Calculated properties

formula & space group & system & method & result & experimental value \\
\hline
SmAu2Ge2 & I4/mmm & - & the Hubbard-I limit (on PBEsol, with multiplets scaled to measurement) & energy of the unoccupied 4f level above the Fermi level 0.51 eV; rare-earth valence (Hubbard-I) 3 & - \\
orthorhombic CmRhAl & Pnma & - & r²SCAN & maximum local moment m$_{max}$ 6.79 μ_B; spontaneous magnetization 0.00 T; absolute value of the spin polarization at E$_F$ 0.0 %; energy by which FM order is favored over the best competing order -13 meV per magnetic atom & - \\
CsKAs2O6 & P21 & - & r²SCAN & D$_{calc}$ 3.56 g/cm^3; energy relative to the most stable decomposition products 10 meV per atom; crystal binding energy relative to isolated atoms 4.09 eV per atom & - \\
Ru2NbSn & Fm-3m & - & PBEsol & D$_{calc}$ 10.90 g/cm^3; electronic DOS g(E$_F$) 1.31 per eV per atom & - \\
C14 Os$_2$Y & P6$_3$/mmc & (10-10)-oriented surface & r²SCAN & surface formation energy 2.24 J/m^2 & - \\
tetragonal BaLaO$_6$Ti$_2$ & P4/mmm & - & PBE & ΔH$_f$ -3.18 eV per atom & - \\
wolframite-type gallium niobate & - & - & HSEsol & calculated band gap 4.78 eV & - \\
orthorhombic B$_8$CaY & Cmmm & - & PBE & shear modulus 127.7 GPa; Young modulus 303 GPa & - \\
monoclinic FeLiSe$_2$ & Pc & - & r2SCAN+rVV10 & ΔH$_f$ -0.65 eV per atom & - \\
orthorhombic yttrium sulfide (Y$_2$S$_3$) & Pnma & - & r2SCAN+rVV10 & D$_{calc}$ 4.25 g/cm^3; energy relative to the most stable decomposition products -39 meV per atom; crystal binding energy relative to isolated atoms 6.01 eV per atom & Y2S3 (P21/m): cohesive energy 5.91 eV per atom (heats of formation); Y2S3 (monoclinic, P21/m): density 3.87 g/cm³ (theoretical density) \\
orthorhombic CCl$_2$N$_2$S$_2$ & Fmm2 & - & r2SCAN+D4 & volume per atom 21.6 Å3/atom & - \\
rhombohedral O$_4$PtRh$_2$ & R-3m & - & r²SCAN & calculated band gap 0.00 eV & - \\